DFT results

PBEsol predicts that zircon terbium vanadate has a net spin moment of 1.00 μB per atom. PBE gives TiO2-II (Pbcn) an a of 4.583 Å, a b lattice parameter of 5.575 Å and a length of lattice vector c of 4.931 Å. Experiment gives TiO2 (Pbcn) a = 4.531, b = 5.501, c = 4.906 Å (powder, on the paper's own axes). TPSS predicts that a Va$_{\mathrm{Hg}}$ (q = 0) center in HgCdSTe (P3m1) (36 atoms per supercell, pure elements as reference) (remark: doubtful: it includes the strain energy of another functional's geometry) has a formation energy E$_f$ of 1.69 eV. PBE predicts that the (100) surface of SnSiGe$_2$ (C2/m) (H-capped slab of thickness 20.5 Å) has a surface formation energy with respect to the bulk and H$_2$ molecules of 0.281 J m⁻². PBE gives a Va$_{\mathrm{Ta}}$ (q = 0) center in NbTaMgO$_6$ (P4$_2$nm) (36 atoms per supercell, pure elements as reference) a formation energy E$_f$ of 16.92 eV. PET-MAD-S 1.6 (machine-learned potential) gives the (010) surface of marcasite FeTe2 (Pnnm) (12.3 Å film) a surface formation energy of 0.82 J m⁻². HSE03 gives ScAlGa6O12 (P1) a theoretical band-gap energy of 4.00 eV. PBEsol predicts that a neutral N vacancy in TiN (I4/mmm) (under -4.5% of biaxial strain in the (001) plane, 32-atom cell) has an electronic density of states near the Fermi level (within about 0.4 eV) of 0.368 states/eV per atom. PW91 predicts that the (11-20) surface of GeSi3 (R3m) (5.8 Å film, hydrogen-capped) has an E$_{vac}$ − E$_{VBM}$ of 4.85 eV. PBEsol predicts that a Te$_{\mathrm{Cd}}$ (q = 0) center (site 4 of 4) in HgCd$_7$Se$_6$Te$_2$ (Amm2) (32 atoms per supercell, pure elements as reference) has a formation energy E$_f$ of 2.45 eV. PBE gives a neutral Ag vacancy in rock-salt AgBr (Fm-3m) (32-atom cell) a mean radial displacement of the defect's first coordination shell (positive outward) of 0.106 Å and a maximum atomic displacement in the host lattice of 0.106 Å. MACE-MPA-0 (machine-learned potential) predicts that an Al$_{\mathrm{Ni}}$ center in hexagonal nickel selenide (P6$_3$/mmc) (sublattice concentration 1/16) has a substitution energy E$_{sub}$ of -0.54 eV. r2SCAN predicts that GaAlIn₆P₈ (Pm) (remark: doubtful: it includes the strain energy of another functional's geometry) has an energy of mixing ΔE$_{mix}$ (reference states: In$_3$AlP$_4$ and In$_3$GaP$_4$, both in space group R3m) of 0.369 meV per atom. r2SCAN gives ScSn3 (P63/mmc) an electronic density of states near the Fermi level (within about 0.4 eV) of 0.562 states/eV per atom. PW91 predicts that the (0001) surface of D019 GaFe$_3$ (8.2 Å thick film) has an electron work function of 4.64 eV. PBE gives a Va$_{\mathrm{Al}}$ (q = 0) center in alpha-aluminum fluoride (cell size N$_{atoms}$ = 32) a total spin moment per cell of 3 Bohr magnetons and a max. atomic spin moment m$_s$ of 0.387 Bohr magnetons. RPBE predicts that TiZrSi$_4$ (F222) has an electronic density of states near the Fermi level (within about 0.2 eV) of 0.357 states/eV per atom. PBE gives CaGe$_2$O$_5$ (P$\bar{1}$) an a of 5.520 Å, a b lattice parameter of 5.595 Å and a length of lattice vector c of 6.985 Å. In the lab, it shows c = 6.862 Å (powder X-ray diffraction, on the paper's own axes). PBEsol gives CuHfZr (C2/m) a volume of 18.5 Å^3/atom. PBEsol predicts that Ti substituting for In in ScInN2 (R-3m) (under +1.6% of biaxial strain in the (0001) plane ({111} on the underlying cubic axes), 14.3% Ti) has a theoretical maximum bandgap in the neighbourhood of the Fermi energy of 1.298 eV and a theoretical gap between the highest occupied and lowest unoccupied levels of 0.000 eV. r2SCAN gives Al$_6$PSb$_3$As$_2$ (Pm) a ρ$_{calc}$ of 3.827 g/cc, an average nearest-neighbour interatomic distance of 2.506 Å, an a of 7.223 Å, a b lattice parameter of 4.167 Å, a length of lattice vector c of 10.21 Å and a conventional-cell β of 90.12 degrees. r²SCAN+D3(BJ) predicts that YTaSe₃S₃ (No. 6) has a mean nearest-neighbour distance of S of 2.392 Å and a mean nearest-neighbour distance of Se of 2.343 Å. PBE predicts that the (001) surface of bcc Fe (Im-3m) (9.9 Å film) has an electronic density of states near the Fermi level (within about 0.2 eV) of 1.115 states/eV per atom, a spin polarisation in the vicinity of the Fermi level of -18.31 % and a max. atomic spin moment m$_s$ of 2.937 Bohr magnetons. r2SCAN gives the (11$\bar{2}$0) surface of magnesium phosphide (P$\bar{3}$m1) (8.3 Å thick film) (remark: doubtful: it includes the strain energy of another functional's geometry) a surface formation energy of 0.96 J m⁻². PBEsol gives the (110) surface of chalcopyrite lithium indium telluride (9.2 Å thick film) an electron affinity of 3.93 eV. PBE predicts that the (100) surface of MgZnHgTe3 (Imm2) (8.9 Å film) has an electron affinity of 3.55 eV. PBE predicts that GaAlCdS$_4$ (C2) (remark: doubtful) has a hole effective mass (harmonic mean over directions) of 0.683 m_0. HSE06 predicts that a C$_{\mathrm{N}}$ center (site 2 of 4) in AlSc$_2$N$_3$ (P2/m) (dopant: C, 16.7%) has a theoretical gap between the highest occupied and lowest unoccupied levels of 0.000 eV. SevenNet-l3i5 (machine-learned potential) gives S (Pm-3m) a volume of 17.0 Å^3/atom. As measured, S (Fddd) has a volume of 26.15 Å³/atom (293 K, diffraction). PET-OMat-S (machine-learned potential) predicts that Zr substituting for Ti in FeB-type TiSi (Pnma) (1 in 16) has a substitution energy E$_{sub}$ of -0.09 eV. PBE+D3(BJ) gives BiSbSe$_2$Te (R$\bar{3}$m) a formation energy from the elements of -0.25 eV per atom. PBE+D3(BJ) predicts that an I$_{\mathrm{Se}}$ center in Sn$_3$NbS$_6$Se$_2$ (P$\bar{3}$m1) (sublattice concentration 1/6) has an a of 3.638 Å, a length of lattice vector c of 23.70 Å, a ⟨d$_{NN}$⟩ (dopant site, 3-fold coordination) of 3.041 Å and a per-atom volume change ΔV/V$_0$ of 2.014 %.